## Sc2AsS (R-3m), (11-20) surface, 3.7 Å film
HSE06 hybrid DFT results
work function Φ: 3.21 eV

## HgZn₂S₃ (R3, no. 146), neutral Hg vacancy (site 1 of 2), 24-atom host supercell, chemical potentials taken from the elemental phases
r²SCAN+SOC results
formation enthalpy: 2.90 eV

## Fe₄GaAl₃ (Pmmm, no. 47)
BEEF-vdW results
DOS within ~0.4 eV of EF: 1.100 states/eV per atom
degree of spin polarisation around EF: -58.65 %
maximum spin magnetic moment on a single atom: 0.996 μ_B

## Ca₂AgSi₃ (Fmmm, no. 69), Ag-site Pt, 1 out of 4
HSE06 hybrid DFT results
DOS within ~0.4 eV of EF: 0.174 states/eV per atom

## Ga3Al2As4Sb (Cm)
HSE06 hybrid DFT results
theoretical widest DOS gap near the Fermi level EF: 1.539 eV
theoretical ε(lowest unoccupied) − ε(highest occupied): 1.539 eV

## ZrTiTe3 (P21/m), (010) surface, 3.8 Å film
vdW-DF3-opt2 results
work function Φ: 4.76 eV

## W₄Ta₃Mo₉ (Pm3̄m, no. 221)
GGA-PBEsol results
theoretical bandgap: 0.00 eV

## Ga₃NP₂ (Imm2, no. 44)
HSE06 hybrid DFT results
lattice constant a: 3.633 angstrom
b-axis length: 10.96 angstrom
unit cell dimension c: 5.105 angstrom
density: 4.658 g/cc
mean distance to the closest neighbouring atom: 2.101 angstrom
minimum interatomic distance: 1.959 angstrom

## Pb₅Ge₃O₁₁ (P3, no. 143)
r2SCAN meta-GGA results
lattice constant a: 10.28 angstrom
unit cell dimension c: 10.73 angstrom
lab value: a = 10.229, c = 10.663 Å (298 K, diffraction)

## rock-salt SnSe (Fm-3m), Ti substituting for Sn, 1 in 16
r2SCAN meta-GGA results
lattice constant a: 5.988 angstrom
mean distance between the dopant and its 6 nearest neighbours: 2.792 angstrom
atomic volume change ΔΩ/Ω0: -1.713 %

## anti-bixbyite Zn₃N₂, Zn-site In, 1 out of 24
HSE06 hybrid DFT results
theoretical widest DOS gap near the Fermi level EF: 0.553 eV
theoretical ε(lowest unoccupied) − ε(highest occupied): 0.000 eV
lab value: Zn3N2 (anti-bixbyite, Ia-3): optical gap 1.49 eV (direct; sputtered polycrystalline film with about 5 at.% oxygen, Tauc plot)

## YPdZnGe₂ (I4̄m2, no. 119), neutral Zn antisite on the Pd site, 25-atom host supercell, chemical potentials taken from the elemental phases
SevenNet-0 (machine-learned potential) results
formation enthalpy: 1.03 eV

## (001) Pd₂B surface (Pnnm, no. 58), thickness t = 7.8 Å
HSE06 hybrid DFT results
work function Φ: 4.97 eV

## NaCaCoH₆ (F4̄3m, no. 216)
HSE06 hybrid DFT results
theoretical widest DOS gap near the Fermi level EF: 4.489 eV
theoretical ε(lowest unoccupied) − ε(highest occupied): 4.489 eV

## BaSr2Cu (R-3m), (11-20) surface, 8.7 Å film
r²SCAN+SOC results
remark: doubtful: it includes the strain energy of another functional's geometry
surface formation energy: 0.47 J/m2

## Hf₂InB₂ (Cmmm, no. 65)
PET-MAD-S 1.6 (machine-learned potential) results
remark: doubtful: it relaxed to a cell whose proportions differ from the given one's by over 8%
formation energy from the elements: -0.68 eV/atom

## (100) ScHf₂Si₂ surface (P4/mbm, no. 127), thickness t = 14.0 Å
HSE06 hybrid DFT results
remark: doubtful: it includes the strain energy of another functional's geometry
surface formation energy: 2.19 J/m2

## Cs2HOCl, (010) film, about 9 Å thick (on the ordered crystal's own axes)
GGA-PBEsol results
lattice constant a: 6.859 angstrom
b-axis length: 9.048 angstrom
out-of-plane distance between the outermost atoms: 9.004 angstrom

## Pt₂AgB (R3m, no. 160)
r2SCAN meta-GGA results
theoretical bandgap: 0.00 eV

## MgO₂ (Pa3̄, no. 205), Mg-site Bi, 1 out of 16
r2SCAN meta-GGA results
ΔE_sub: 5.32 eV

## TiPSe4 (P2/m)
rev-vdW-DF2 results
DOS within ~0.4 eV of EF: 0.387 states/eV per atom

## AgCl (P4₂/mnm, no. 136), Ag-site Cd, 1 out of 16
GGA-PBEsol results
ΔE_sub: 0.02 eV

## Y₃GaSe₂ (Immm, no. 71)
r2SCAN meta-GGA results
lattice constant a: 4.014 angstrom
b-axis length: 5.820 angstrom
unit cell dimension c: 12.66 angstrom
density: 5.550 g/cc
mean distance to the closest neighbouring atom: 2.897 angstrom
minimum interatomic distance: 2.883 angstrom

## Al₂PAs (C2/m, no. 12), neutral As vacancy, 32-atom host supercell
r²SCAN+SOC results
DOS within ~0.4 eV of EF: 0.120 states/eV per atom

## Ni7Si (Fm-3m), Ge substituting for Si, 1 in 4
PBEsol+DMFT results
maximum long-time d-shell magnetic moment in the paramagnetic phase: 0.263 μ_B
max. d-shell μ_inst: 1.044 μ_B

## Sc₂ZrIn, (100)-oriented film, approximately 13 Å in thickness, {110}-oriented with respect to the parent tetragonal axes
r2SCAN meta-GGA results
DOS within ~0.2 eV of EF: 1.430 states/eV per atom

## PbBiO₂F (P2₁/m, no. 11), neutral O vacancy (next to 3 Bi and 1 Pb), 30-atom host supercell, chemical potentials taken from the elemental phases
GGA-PBEsol results
formation enthalpy: 3.68 eV

## CaHF (Pmc2₁, no. 26)
GGA-PBEsol results
remark: doubtful
hole conductivity effective mass (directional harmonic mean): 4.202 m_e

## YSc₅N₆ (P4/mmm, no. 123)
HSE06 hybrid DFT results
theoretical widest DOS gap near the Fermi level EF: 0.914 eV
theoretical ε(lowest unoccupied) − ε(highest occupied): 0.914 eV

## CdHg₃Zn₂Te₆ (Pm, no. 6), neutral Hg self-interstitial, 24-atom host supercell, chemical potentials taken from the elemental phases
vdW-DF-cx results
remark: doubtful: it includes the strain energy of another functional's geometry
formation enthalpy: 1.66 eV

## Mg₂Cd₂S₃Te (P3m1, no. 156)
sX-LDA results
theoretical minimum vertical band gap: 0.596 eV

## NbMo3C2N2 (P-6m2)
optPBE-vdW results
DOS within ~0.4 eV of EF: 0.273 states/eV per atom